Fe6AlGe in P-6m2 (FM ordering) was studied in DFT-PBEsol, where its transverse speed of sound in a polycrystal equals 3.038 km/s and its elastic Debye temperature equals 448.7 K.
Pb4Sn3S6Se in Cm was studied in DFT-PBEsol, where its lattice constant a equals 13.76 Å, its lattice constant b equals 4.144 Å, its lattice constant c equals 12.44 Å, its density equals 6.851 g/cm³, its mean distance to the nearest neighbour equals 2.867 Å and its β of the conventional cell equals 95.89 °.
CaCu2Al in R-3m was studied in DFT (r2SCAN), where its volume equals 19.3 Å³/atom.
La4Ag5Au in Amm2 was studied in optPBE-vdW, where its formation energy equals -0.40 eV/atom.
AgGe in P6/mmm was studied in DFT (LDA) (remark: doubtful), where its density of states within about 0.2 eV of the Fermi level equals 0.467 states/eV per atom.
Within sX-LDA, NiAu2CuIn2 in P3m1 is found to have a density of states within about 0.2 eV of the Fermi level of 0.234 states/eV per atom.
HfTiGe in P-62m (+2% uniaxial strain along [11-20], other dimensions held) was studied in DFT-PBEsol, where its density of states within about 0.2 eV of the Fermi level equals 0.500 states/eV per atom, its energy relative to the unstrained cell equals 5.290 meV/atom and its uniaxial stress, positive in tension equals 4.998 GPa.
Within mBEEF, Ni2CuPb in Pmmn is found to have a formation energy of 0.13 eV/atom.
Ca2VO4 in I-42d (FM ordering) was studied in hybrid DFT (HSE06), where its largest spin moment on one atom equals 0.921 μB and its median energy of the optical transitions equals 10.30 eV.
Re2GaC in C2/m was studied in r2SCAN-L (remark: doubtful: it includes the strain energy of another functional's geometry), where its energy relative to the P63/mmc structure equals -23.40 meV/atom.
Ta2NbTe4 in Pm was studied in DFT (r2SCAN), where its theoretical band gap equals 0.00 eV.
Within DFT (r2SCAN), Hf3Ni4 in I4/mmm (keeping the Ti3Ni4 lattice) is found to have a mean distance to the nearest neighbour of 2.518 Å and a mean distance from the Hf site to its first shell of neighbours of 2.755 Å.
Within r2SCAN+D3(BJ), Lu2S3 in R-3m ((0001) biaxial strain, ε = +2%) is found to have an electron effective mass of 0.61 m_e.
Within PBEsol+D3, SbTeSe3 in P2_1/m is found to have a density of states within about 0.2 eV of the Fermi level of 0.422 states/eV per atom.
Within DFT-PBEsol, Nb2Fe3Co in P6_3/mmc is found to have a magnetic moment of 0.37 μB/atom.
Hg3WN4 in I-42m was studied in DFT-PBEsol, where its density of states within about 0.2 eV of the Fermi level equals 0.152 states/eV per atom.
rock salt LaS was studied in r2SCAN+rVV10, where its volume equals 25.2 Å³/atom. Experiment gives it a volume of 25.08 Å³/atom (diffraction).
Rb2TlAuH6 in Fm-3m was studied in DFT-PBEsol, where its formation energy equals -0.09 eV/atom.
Within TASK, Hf3RuCo2 in P-3m1 is found to have a density of states within about 0.4 eV of the Fermi level of 0.359 states/eV per atom, a spin polarisation near the Fermi level of 57.10 % and a largest spin moment on one atom of 1.478 μB.
Within DFT-PBEsol, KTlInF7 in Imma (Imm2-ordered, unlike-pair fraction 0%) (remark: doubtful) is found to have a hole mass (harmonic mean over directions) of 3.816 m_e.
CuCNS in P6_3mc was studied in DFT (LDA), where its volume equals 15.9 Å³/atom. In the lab, CuCNS (Pbca) shows a volume of 16.53 Å³/atom (diffraction).
VO2 in Cmcm (+2.25% (001) biaxial strain, out-of-plane dimension fixed) was studied in DFT-PBEsol, where its density of states within about 0.4 eV of the Fermi level equals 0.428 states/eV per atom, its spin polarisation near the Fermi level equals 86.54 %, its largest spin moment on one atom equals 1.587 μB, its energy relative to the unstrained cell equals 9.829 meV/atom and its mean in-plane stress, positive in tension equals 6.379 GPa.
CoIn2 in Fm-3m was studied in PET-OMat-S (machine-learned potential), where its shear modulus (Hill average) equals 32.09 GPa, its Young's modulus (Hill average) equals 85.01 GPa, its elastic constant C11 equals 130.9 GPa, its elastic constant C12 equals 55.85 GPa, its elastic constant C44 equals 28.91 GPa and its Poisson's ratio (Hill average) equals 0.325.
Sc3BiSeS5 in P21/m was studied in MACE-MPA-0 (machine-learned potential), where its formation energy equals -1.46 eV/atom.